Computed values

| Crystal | Space group | Case | Method | Remark | Result | measured |
|---|---|---|---|---|---|---|
| zirconium tantalum germanide (ZrTaGe2) | No. 47 | - | PBEsol | - | near-Fermi-level density of states (DOS, window half-width ≈ 0.4 eV) 0.499 states/eV per atom | - |
| CoZnOTe | P3m1 | - | PBEsol | - | heat of formation -0.18 eV atom⁻¹ | - |
| GaAlCO | P3m1, #156 | - | PBE | - | cell volume per atom 12.5 Å³ per atom | - |
| NaAgCl<sub>2</sub> | P4/mmm, #123 | (3+3) SL | PET-MAD-S 1.6+D3(BJ) (machine-learned potential) | - | cell volume per atom 21.2 Å³ per atom | - |
| MoTe2 | - | sheet | HSE06@PBE | doubtful: the step to a band edge, which was taken from another method's bands, may not hold here | theoretical minimum direct band gap 1.650 eV | - |
| Ti2CoRuPt2Cu2 | Pmmm | 1 + 1 superlattice | PBE | doubtful: it includes the strain energy of another functional's geometry | heat of formation -0.47 eV atom⁻¹ | - |
| rock-salt CsBr | Fm-3m | - | PBE | - | cell volume per atom 50.4 Å³ per atom | - |
| lead iodide (PbI<sub>2</sub>) | - | two-dimensional (2D) nanosheet | LDA | - | CBM depth below vacuum 4.00 eV | - |
| InGaSSe | - | two-dimensional (2D) nanosheet, bilayer, parallel stacking, S above a hollow site | r2SCAN+D3(BJ) | doubtful | CBM depth below vacuum 3.88 eV | - |
| Eu2SeTe | P4/mmm | - | PET-OMat-S (machine-learned potential) | - | heat of formation -1.85 eV atom⁻¹ | - |
| Hf<sub>2</sub>NbNiSi<sub>4</sub> | Pm, #6 | - | PBEsol | doubtful: it includes the strain energy of another functional's geometry | heat of formation -0.60 eV atom⁻¹ | - |
| MnCrRhCo | P4/mmm, #123 | (2+2) SL | LDA | - | net spin moment 1.69 μB/atom | - |
| Sn6SiGe | P-4m2 | 2 + 2 superlattice | PBEsol | - | ρ 5.406 g/cm³; average nearest-neighbor distance 2.694 Å; cell length a 4.447 Å; length of lattice vector c 25.26 Å; mean nearest-neighbour (NN) distance of silicon for a coordination number of 4 2.644 Å; mean nearest-neighbour (NN) distance of germanium for a coordination number of 4 2.676 Å | - |
| Tl2O | - | sheet, two layers, parallel, Tl over Tl | PBEsol+D3(BJ) | - | interlayer binding energy of the bilayer 0.478 J m⁻² | - |
| Bi<sub>2</sub>Te<sub>2</sub>Se | - | two-dimensional (2D) nanosheet, bilayer, 180° twist, Te on top of Te | PBE+D3(BJ) | - | cell length a 4.260 Å; average nearest-neighbor distance 3.047 Å; thickness between the outermost atoms 18.30 Å; distance between the centres of the two layers 11.03 Å | - |
| Ni2Mn2SeSTe2 | P3m1 | 1 + 1 superlattice | revTPSS | doubtful | near-Fermi-level density of states (DOS, window half-width ≈ 0.4 eV) 0.417 states/eV per atom; spin polarization near E<sub>F</sub> 39.10 %; largest atomic spin magnetic moment 3.915 Bohr magnetons | - |
| tungsten ditelluride (WTe<sub>2</sub>) | - | two-dimensional (2D) nanosheet, double layer, interlayer rotation 180°, Te at the W top site | rev-vdW-DF2 | - | theoretical band gap E<sub>g</sub> 1.02 eV | - |
| Mg<sub>2</sub>Zn<sub>2</sub>SSe<sub>2</sub>Te | Fmm2, #42 | (1+1) SL | MACE-MPA-0 (machine-learned potential) | - | Hill shear modulus 19.40 GPa; polycrystalline Young's modulus (Hill) 51.34 GPa; highest Gamma-point phonon wavenumber of the calculated cell 299.4 cm-1 | - |
| ordered Mg<sub>0.5</sub>Cd<sub>0.5</sub>Te | P-4m2, #115 | - | PBE | - | electron effective mass m* 0.13 mₑ | - |
| PdFeCoNi | Pmmm, #47 | - | r2SCAN | - | net spin moment 1.51 μB/atom | PdFeCoNi (alloy, Fm-3m): saturation moment per atom = 1.453 μB (50 K, isothermal magnetization) |
| MnBi2Te4 | - | sheet, two layers, parallel, Te over Te | PBE+D3(BJ) | - | cell length a 4.248 Å; average nearest-neighbor distance 2.961 Å; thickness between the outermost atoms 25.42 Å; distance between the centres of the two layers 14.58 Å | - |
| TaPr2SbTe2 | P-4m2 | 1 + 1 superlattice | PBEsol | - | ρ 8.732 g/cm³; average nearest-neighbor distance 3.039 Å; cell length a 4.178 Å; length of lattice vector c 9.149 Å; mean nearest-neighbour (NN) distance of antimony for a coordination number of 8 3.099 Å; mean nearest-neighbour (NN) distance of tantalum for a coordination number of 8 3.099 Å | - |
| VNbAsP | Imm2, #44 | - | PBEsol | - | cell volume per atom 15.1 Å³ per atom | - |
| YBiO<sub>2</sub>Cl<sub>2</sub> | P4mm, #99 | (1+1) SL | SevenNet-0 (machine-learned potential) | - | Hill shear modulus 28.64 GPa; polycrystalline Young's modulus (Hill) 74.35 GPa; highest Gamma-point phonon wavenumber of the calculated cell 473.3 cm-1; Hill-averaged Poisson ratio 0.298; longitudinal sound speed in the polycrystalline material 4.037 km/s; v<sub>t</sub> (polycrystal) 2.166 km/s | - |
| Fe<sub>2</sub>MnCoPd<sub>2</sub>Ni<sub>2</sub> | Pmmm, #47 | (1+1) SL | MACE-MPA-0 (machine-learned potential) | - | cell volume per atom 12.8 Å³ per atom | - |
| PtS2 | - | sheet | PBE+D3(BJ) | - | E<sub>vac</sub> − E<sub>VBM</sub> 6.34 eV | - |
| Cd2ZnSeSTe | Pmn21 | 2 + 2 superlattice | SevenNet-0 (machine-learned potential) | - | Hill shear modulus 13.87 GPa; polycrystalline Young's modulus (Hill) 37.70 GPa; Hill-averaged Poisson ratio 0.359; longitudinal sound speed in the polycrystalline material 3.497 km/s; v<sub>t</sub> (polycrystal) 1.642 km/s; elastic-constant Debye temperature T<sub>D</sub> 180.2 K | - |
| Cu<sub>3</sub>Sn | P6<sub>3</sub>/mmc, #194 | - | WC | - | near-Fermi-level density of states (DOS, window half-width ≈ 0.4 eV) 0.258 states/eV per atom | - |
| CdPbHg<sub>2</sub>Se<sub>4</sub> | P3m1, #156 | (2+2) SL | SevenNet-l3i5 (machine-learned potential) | - | cell volume per atom 32.8 Å³ per atom | - |
| YRhAs | I4<sub>1</sub>md, #109 | - | PET-OMat-S (machine-learned potential) | - | heat of formation -1.07 eV atom⁻¹ | - |
| Mn<sub>3</sub>Cu<sub>3</sub>Sn<sub>2</sub> | P-6m2, #187 | (1+1) SL | r2SCAN | - | near-Fermi-level density of states (DOS, window half-width ≈ 0.4 eV) 0.615 states/eV per atom; spin polarization near E<sub>F</sub> -44.94 %; largest atomic spin magnetic moment 3.680 Bohr magnetons | - |
| gallium telluride (GaTe) | - | two-dimensional (2D) nanosheet | PET-OMat-S+D3(BJ) (machine-learned potential) | - | heat of formation -0.24 eV atom⁻¹ | - |